{"compound": "Zn2Ni2O5", "space_group": "Cmm2", "method": "r2SCAN+U", "calculated bandgap [eV]": 0.0}
{"compound": "Ca5VP4", "space_group": "C2/m", "method": "DFT-r2SCAN", "calculated bandgap [eV]": 0.0}
{"compound": "ordered Sc0.25In0.75N", "space_group": "P6_3mc", "method": "DFT-r2SCAN", "calculated bandgap [eV]": 1.4}
{"compound": "RuSbO4", "space_group": "I4_1md", "method": "LAK", "calculated bandgap [eV]": 0.6}
{"compound": "NiPdCl4", "space_group": "P2/m", "method": "r2SCAN+U", "calculated bandgap [eV]": 1.1}
{"compound": "CuCoCr2Te6", "space_group": "Pmm2", "method": "r2SCAN+rVV10", "calculated bandgap [eV]": 0.0}
{"compound": "Li2BiIO5", "space_group": "P-1", "method": "DFT-r2SCAN", "calculated bandgap [eV]": 2.1}
{"compound": "BaSnNbN3", "space_group": "P2_1/c", "method": "DFT-r2SCAN", "calculated bandgap [eV]": 0.7}
{"compound": "Li5AlS4", "space_group": "Pnma", "method": "DFT-HSE06", "calculated bandgap [eV]": 4.2}
{"compound": "Mo3TcO12", "space_group": "P1", "method": "r2SCAN+U", "calculated bandgap [eV]": 0.0}
{"compound": "ordered Bi2Te0.5S2.5", "space_group": "Pmn2_1", "method": "r2SCAN+rVV10", "calculated bandgap [eV]": 0.9}
{"compound": "Bi2MgO6", "space_group": "P4_2/mnm", "method": "DFT-r2SCAN", "calculated bandgap [eV]": 0.1, "experimental value": "optical gap = 1.8 eV (at an unstated temperature, on a degenerate n-type polycrystal)"}